Calculated properties

formula & symmetry & case & method & remark & result & experiment \\
\hline
IrTiO$_{4}$ & No. 14 & -1.5% uniaxial strain parallel to [001] & DFT-PBEsol & - & longest distance from O to its first shell of neighbours 2.015 Å; mean transverse strain 0.572 % & - \\
Bi$_{2}$Mg$_{2}$Ca & No. 164 & - & DFT-PBEsol & - & formation energy -0.58 eV/atom & - \\
TaCo$_{3}$Li$_{2}$O$_{8}$ & No. 166 & -2% uniaxial strain parallel to [0001] & DFT-PBE & - & mean electron effective mass 1.09 m_e & - \\
AlTi$_{5}$I$_{2}$ & No. 139 & -3% uniaxial strain parallel to [001] & r²SCAN+rVV10 & - & theoretical band gap 0.00 eV & - \\
Ge$_{2}$SSe & No. 11 & -1.5% uniaxial strain parallel to [010] & DFT (LDA) & - & theoretical smallest direct gap 0.799 eV & unstrained Ge2SSe (alloy, Pnma): smallest direct gap = 1.38 eV (polarised absorption and photoreflectance) \\
AlInMgO$_{4}$ & No. 160 & - & PBEsol+U & - & theoretical band gap 2.58 eV & - \\
PtNa$_{2}$O$_{2}$ & No. 71 & - & DFT-PBE & - & static dielectric constant 9.3 & - \\
Pd$_{4}$SiGe$_{3}$ & No. 6 & same cell size and shape as Ni$_{4}$SiGe$_{3}$ & DFT-PBEsol & - & mean distance to the nearest neighbour 2.364 Å; mean distance from the Pd site to its 10 nearest neighbours 2.531 Å & - \\
FeTiO$_{4}$ & No. 21 & +1.5% strain along the [110] axis, no transverse cell relaxation & DFT-PBEsol & - & density of states within about 0.4 eV of the Fermi level 0.409 states/eV per atom; largest spin moment on one atom 2.169 μB; energy relative to the unstrained cell 1.598 meV/atom; uniaxial stress, positive in tension 3.829 GPa & - \\
Cu$_{2}$S & No. 96 & - & DFT-r2SCAN & - & theoretical band gap 0.89 eV & Cu2S (phase not stated): band gap = 1.2 eV (0 K) \\
CdMg$_{4}$O$_{5}$ & No. 71 & - & PBE+D3 & - & theoretical band gap 2.32 eV & - \\
K3ZnH5 & I4/mcm, No. 140 & (001)-plane biaxial strain: +1.5%, cell clamped out of plane & DFT-PBEsol & - & mean distance to the nearest neighbour 2.128 Å; shortest distance from H to its first shell of neighbours 1.646 Å; longest distance from H to its first shell of neighbours 2.748 Å & - \\
TiHfO$_{4}$ & No. 26 & - & AM05 & - & mean electron effective mass 1.41 m_e & - \\
AlBr3 & - & sheet, on the lattice of IrBr3 & HSEsol & - & theoretical band gap 5.27 eV & - \\
Mo$_{3}$WS$_{3}$Te$_{5}$ & No. 6 & +0.8% (001) biaxial strain & DFT-PBEsol & - & hole mass (harmonic mean over directions) 1.486 m_e & - \\
MgGe$_{3}$O$_{4}$ & No. 38 & - & rev-vdW-DF2 & - & mean electron effective mass 0.42 m_e & - \\
YSeH & No. 187 & +0.5% (0001) biaxial strain & PET-OMat-S (machine-learned potential) & - & volume 16.9 Å³/atom & - \\
Al$_{2}$GaAsSb$_{2}$ & No. 8 & - & DFT-PBEsol & - & lattice constant a 14.03 Å; lattice constant b 4.233 Å; lattice constant c 5.975 Å; density 4.574 g/cm³; mean distance to the nearest neighbour 2.527 Å; β of the conventional cell 115.2 ° & - \\
Ni$_{2}$FeMn & No. 123 & -3% biaxial strain in (001), no Poisson relaxation & RPBE & - & net magnetic moment 0.00 μB/atom & - \\
In4TeSe2S & P3m1 & P3m1 order with 12% unlike pairs & PET-OMat-S+D3(BJ) (machine-learned potential) & - & energy relative to the P3m1 order with 0% unlike pairs -0.507 meV/atom & - \\
HgAs$_{2}$O$_{6}$ & No. 162 & +1.5% (0001) biaxial strain & DFT-PBEsol & - & lattice constant a 4.980 Å; lattice constant c 4.936 Å; density 6.992 g/cm³; mean distance to the nearest neighbour 1.923 Å; shortest distance from As to its first shell of neighbours 1.866 Å; longest distance from As to its first shell of neighbours 1.866 Å & unstrained HgAs2O6 (P-31m): a = 4.85, c = 4.985 Å (293 K, diffraction) \\
AlCuAsBr & No. 24 & - & DFT (LDA) & - & theoretical band gap 0.93 eV & - \\
CrScC$_{2}$ & No. 194 & - & BLYP & - & density of states within about 0.2 eV of the Fermi level 0.500 states/eV per atom & - \\
NbBiLi$_{2}$O$_{6}$ & No. 148 & - & DFT-r2SCAN & - & bulk modulus 136 GPa & - \\
wurtzite InP & - & - & DFT-PBE & - & density 4.606 g/cm³; mean distance to the nearest neighbour 2.573 Å; lattice constant a 4.198 Å; lattice constant c 6.888 Å; mean distance from the P site to its 4 nearest neighbours 2.575 Å & InP (P63mc): a = 4.142, c = 6.801 Å (nanostructure, X-ray diffraction); InP (cubic, F-43m): density = 4.81 g/cm³ (300 K) \\
Al$_{4}$P$_{3}$As & No. 38 & - & HSE06@PBE & - & theoretical band gap 2.06 eV & - \\
CaV2O6 & Fm-3m & - & HSEsol & - & theoretical band gap 0.82 eV & - \\
ZrTe$_{2}$ & - & 2D sheet, uniaxial ε = +0.5% along the shortest lattice translation & DFT-PBEsol & without LO-TO splitting & highest zone-center phonon frequency 214 cm-1 & - \\
Pt$_{6}$GeSi$_{2}$ & No. 189 & - & DFT-PBEsol & - & lattice constant a 6.621 Å; lattice constant c 3.491 Å; density 16.28 g/cm³; mean distance to the nearest neighbour 2.439 Å; shortest distance from Pt to its first shell of neighbours 2.368 Å; longest distance from Pt to its first shell of neighbours 2.874 Å & - \\
antiperovskite GaCr$_{3}$N & No. 221 & - & DFT-PBE & - & formation energy -0.22 eV/atom & - \\
Ti4HgPbC2 & P-6m2 & - & DFT-PBE & - & theoretical band gap 0.00 eV & - \\
Cd2SeTe & R3m & - & DFT-PBE & - & volume 33.1 Å³/atom & - \\